Calculated properties

| Compound | Space group | experimental value | Functional | Result |
|---|---|---|---|---|
| orthorhombic HgGeSe3 | No. 20 | - | r²SCAN+rVV10 | highest hole effective mass in any crystal direction 1.61 mₑ; splitting between the top two valence bands at the VBM 0.25 eV; minimum energy separation to the next conduction band for states near the CBM 0.51 eV; smallest energy separation to the next band among states near the valence band maximum 0.13 eV |
| 2H-tungsten(IV) sulfide | - | WS2 (single-layer 2H, P63/mmc): hole mass = 0.45 m_e (monolayer, doped, 85 K, ARPES) | r²SCAN | highest hole effective mass in any crystal direction 0.78 mₑ; splitting between the top two valence bands at the VBM 1.19 eV; minimum energy separation to the next conduction band for states near the CBM 0.63 eV; smallest energy separation to the next band among states near the valence band maximum 0.62 eV; mean in-plane me* (r²SCAN) 0.58 mₑ |
| LuAuO2 | P63/mmc | - | r²SCAN | highest hole effective mass in any crystal direction 5.84 mₑ; splitting between the top two valence bands at the VBM 0.18 eV; minimum energy separation to the next conduction band for states near the CBM 0.87 eV; smallest energy separation to the next band among states near the valence band maximum 0.00 eV; mean effective mass m* of the heavier charge carrier 0.92 mₑ; heavier-to-lighter carrier mean effective mass ratio 1.44 |
| orthorhombic Mn4Se3S | No. 25 | - | r²SCAN+rVV10 | highest hole effective mass in any crystal direction 0.64 mₑ; splitting between the top two valence bands at the VBM 0.02 eV; minimum energy separation to the next conduction band for states near the CBM 0.00 eV; smallest energy separation to the next band among states near the valence band maximum 0.02 eV |